First-principles data

Compound, Symmetry, Case, Functional, Result, experimental value
Mo₃Ru₆Co, "P3m1, no. 156", -, PBEsol, lattice constant a 2.709 Å; lattice constant c 21.56 Å; density 11.55 g/cm³; mean distance to the nearest neighbour 2.616 Å; shortest distance from Co to its first shell of neighbours 2.517 Å; longest distance from Co to its first shell of neighbours 2.709 Å, -
Ta₃Nb₃Ge₂, "R32, no. 155", -, PBEsol, lattice constant a 7.228 Å; lattice constant c 8.855 Å; density 12.02 g/cm³; mean distance to the nearest neighbour 2.630 Å, -
titanium dioxide, "Fd3̄m, no. 227", -, PBEsol, lattice constant a 8.344 Å; density 1.826 g/cm³; mean distance to the nearest neighbour 1.807 Å, "TiO2 (rutile, P42/mnm): density = 4.245 g/cm³"
orthorhombic cesium lead bromide, -, -, PBEsol, lattice constant a 9.690 Å; lattice constant b 4.548 Å; lattice constant c 16.67 Å; density 5.242 g/cm³; mean distance to the nearest neighbour 3.087 Å; shortest distance from Pb to another atom 2.859 Å, "a = 5.874 Å (perovskite, on the paper's own axes), density = 4.87 g/cm³ (orthorhombic, 300 K)"
W₄SSe₇, "P3m1, no. 156", -1.2% biaxial strain in the (0001) plane, PBE+D3(BJ), lattice constant a 3.225 Å; lattice constant c 25.54 Å; density 9.533 g/cm³; mean distance to the nearest neighbour 2.508 Å; shortest distance from Se to its first shell of neighbours 2.526 Å; longest distance from Se to its first shell of neighbours 2.533 Å, -
Ge₂Sb₄SeTe₇, "Cm, no. 8", -2.4% uniaxial strain along [010], r2SCAN+rVV10, lattice constant a 28.25 Å; lattice constant b 4.114 Å; lattice constant c 7.334 Å; density 6.286 g/cm³; mean distance to the nearest neighbour 2.929 Å; shortest distance from Te to its first shell of neighbours 2.785 Å, -
MnCoNi₂, "Pmmm, no. 47", -, PBEsol, lattice constant a 2.462 Å; lattice constant b 3.505 Å; lattice constant c 4.941 Å; density 9.009 g/cm³; mean distance to the nearest neighbour 2.440 Å; shortest distance from Co to its first shell of neighbours 2.459 Å, -
CdSnPCl, "P3m1, no. 156", -, rev-vdW-DF2, lattice constant a 3.338 Å; lattice constant c 20.06 Å; density 5.105 g/cm³; mean distance to the nearest neighbour 2.772 Å, -
Nb₂Se₃, "P2₁/m, no. 11", +2.4% uniaxial strain along [100], PBE, lattice constant a 6.801 Å; lattice constant b 3.432 Å; lattice constant c 9.257 Å; density 6.718 g/cm³; mean distance to the nearest neighbour 2.590 Å; shortest distance from Se to its first shell of neighbours 2.533 Å, "Nb2Se3 (P21/m): a = 6.503, b = 3.434, c = 9.215 Å (diffraction, on the paper's own axes); unstrained Nb2Se3 (Mo2S3 type, P21/m): density = 7.012 g/cm³ (X-ray density, X-ray diffraction)"
GeSiO4, Pmn21, -, PBE, lattice constant a 2.800 Å; lattice constant b 8.749 Å; lattice constant c 4.349 Å; density 5.134 g/cm³; mean distance to the nearest neighbour 1.828 Å, -
HfZr₂TiN₄, "Pmm2, no. 25", -1% uniaxial strain along [100], PBE, lattice constant a 3.098 Å; lattice constant b 5.407 Å; lattice constant c 5.428 Å; density 8.489 g/cm³; mean distance to the nearest neighbour 2.228 Å; shortest distance from Ti to its first shell of neighbours 2.205 Å, -
TaTi₃Si₄, "Pmmm, no. 47", -, LDA, lattice constant a 3.527 Å; lattice constant b 4.277 Å; lattice constant c 7.527 Å; density 6.389 g/cm³; mean distance to the nearest neighbour 2.570 Å; shortest distance from Ta to its first shell of neighbours 2.609 Å, -
SnGeSiN₄, "P2₁/m, no. 11", -3% biaxial strain in the (001) plane, LDA, lattice constant a 7.846 Å; lattice constant b 3.008 Å; lattice constant c 8.312 Å; density 5.292 g/cm³; mean distance to the nearest neighbour 1.784 Å; shortest distance from Sn to its first shell of neighbours 1.968 Å, -
ZnLa2O4, I4/mmm, -, PBEsol, lattice constant a 3.891 Å; lattice constant c 12.55 Å; density 7.116 g/cm³; mean distance to the nearest neighbour 2.134 Å, -
GeSi₃C₃Sn, "Pm, no. 6", -, LDA, lattice constant a 5.631 Å; lattice constant b 3.303 Å; lattice constant c 5.855 Å; density 4.752 g/cm³; mean distance to the nearest neighbour 1.966 Å; β of the conventional cell 90.10 °, -
CoAgCu, "Imm2, no. 44", at 6 GPa, PBEsol, lattice constant a 2.600 Å; lattice constant b 3.551 Å; lattice constant c 8.098 Å; density 10.23 g/cm³; mean distance to the nearest neighbour 2.535 Å; shortest distance from Cu to its first shell of neighbours 2.502 Å, -
gamma-gallium selenide, "R3m, no. 160", -1% biaxial strain in the (0001) plane, r2SCAN+D3(BJ), lattice constant a 3.716 Å; lattice constant c 24.23 Å; density 5.113 g/cm³; mean distance to the nearest neighbour 2.437 Å; shortest distance from Ga to its first shell of neighbours 2.428 Å; longest distance from Ga to its first shell of neighbours 2.446 Å, "unstrained GaSe (3-layer polytype, R3m): a = 3.755, c = 23.92 Å; unstrained GaSe (hexagonal, layered): density = 5.03 g/cm³"
anti-CdCl2-type Cs2O, R-3m, -0.75% biaxial strain in the (0001) plane, PBEsol, lattice constant a 4.094 Å; lattice constant c 20.76 Å; density 4.658 g/cm³; mean distance to the nearest neighbour 2.813 Å; shortest distance from Cs to its first shell of neighbours 2.813 Å; longest distance from Cs to its first shell of neighbours 2.813 Å, "unstrained Cs2O (anti-CdCl2 type, R-3m): a = 4.256, c = 18.99 Å (single crystal, single-crystal X-ray diffraction); unstrained Cs2O (hexagonal, R-3m): density = 4.65 g/cm³ (298 K)"
SrNd3Ni2O8, Amm2, -, PBE+U, lattice constant a 5.397 Å; lattice constant b 5.371 Å; lattice constant c 12.56 Å, -
Ga₂ScInO₆, "R3, no. 146", -1% biaxial strain in the (0001) plane, PBEsol, lattice constant a 5.134 Å; lattice constant c 14.14 Å; density 6.098 g/cm³; mean distance to the nearest neighbour 1.966 Å; shortest distance from Ga to its first shell of neighbours 1.937 Å; longest distance from Ga to its first shell of neighbours 2.059 Å, -
ScInAlN3, C2/m, -3.6% biaxial strain in the (100) plane, LDA, lattice constant a 13.81 Å; lattice constant b 3.029 Å; lattice constant c 5.984 Å; density 6.209 g/cm³; mean distance to the nearest neighbour 2.099 Å; shortest distance from N to its first shell of neighbours 2.058 Å, -
theta-alumina, -, -1.6% biaxial strain in the (001) plane, PBEsol, lattice constant a 11.64 Å; lattice constant b 2.876 Å; lattice constant c 5.695 Å; density 3.662 g/cm³; mean distance to the nearest neighbour 1.785 Å; shortest distance from O to its first shell of neighbours 1.753 Å, "Al2O3 (C2/m): a = 11.795, b = 2.91, c = 5.621 Å (powder, diffraction structure refinement, on the paper's own axes); unstrained Al2O3 (θ, C2/m): density = 3.69 g/cm³"
TaNiSi, "F4̄3m, no. 216", -, PBEsol, lattice constant a 5.611 Å; density 10.07 g/cm³; mean distance to the nearest neighbour 2.430 Å, -
Ru₆PdNiSi₄, "Pm, no. 6", -1.5% biaxial strain in the (001) plane, PBE, lattice constant a 5.212 Å; lattice constant b 3.950 Å; lattice constant c 7.572 Å; density 9.416 g/cm³; mean distance to the nearest neighbour 2.428 Å; shortest distance from Ni to its first shell of neighbours 2.446 Å, -